First-principles data

Mg$_3$ZnO$_4$ (space group R$\bar{3}$m)
functional: optB88-vdW
shear modulus (Hill average): 103.1 GPa
Young's modulus (Hill average): 251.8 GPa
elastic constant C11: 312.4 GPa
elastic constant C12: 80.32 GPa
elastic constant C13: 64.14 GPa

Hf$_2$Zr$_3$Ti$_2$N$_7$ (space group C2/m)
functional: DFT-PBEsol
density of states within about 0.4 eV of the Fermi level: 0.366 states/eV per atom

Li$_2$PbSn (space group P4/mmm), +3% strain applied along the [110] axis
functional: DFT-PBE
remark: without LO-TO splitting
highest zone-center phonon: 273 cm⁻¹

AsTe (space group Fm$\bar{3}$m), -0.5% biaxial strain parallel to (111)
functional: DFT (LDA)
remark: doubtful
density of states within about 0.2 eV of the Fermi level: 0.528 states/eV per atom
mean Fermi velocity: 14.87 10⁵ m/s

GaAlAsSb (space group P3m1), -1.5% biaxial strain in the (0001) plane
functional: rSCAN
volume: 25 Å³ per atom

NiPd (space group P$\bar{3}$m1)
functional: EAM (force field)
shear modulus (Hill average): 48.01 GPa
Young's modulus (Hill average): 130.1 GPa
elastic constant C11: 230.2 GPa
elastic constant C12: 133.9 GPa
elastic constant C13: 95.85 GPa
elastic constant C33: 234.5 GPa

Fe$_2$SbO$_5$ (space group I4$_1$/amd)
functional: DFT-PBEsol
remark: doubtful
density of states within about 0.4 eV of the Fermi level: 0.461 states/eV per atom

Na$_2$Co$_2$O$_3$ (space group P2$_1$/c)
functional: PBE+U
largest spin moment on one atom: 2.580 μB

RbAu$_5$ (space group P6/mmm)
functional: r2SCAN+D3(BJ)
volume: 22 Å³ per atom
experiment: volume 21.29 Å³/atom (diffraction)

Pt2SSe3 (space group P21/m)
functional: r2SCAN+D3(BJ)
formation energy: -0.5 eV per atom

Sn$_2$GeTe$_3$ (space group P$\bar{3}$m1), -2% biaxial strain parallel to (11$\bar{2}$0)
functional: DFT-PBEsol
strain normal to the (11-20) plane: 1.762 %

ZrTi$_3$O$_8$ (space group Cm), +2.4% biaxial strain parallel to (100)
functional: GFN1-xTB (tight binding)
remark: doubtful
electron effective mass: 3.73 electron masses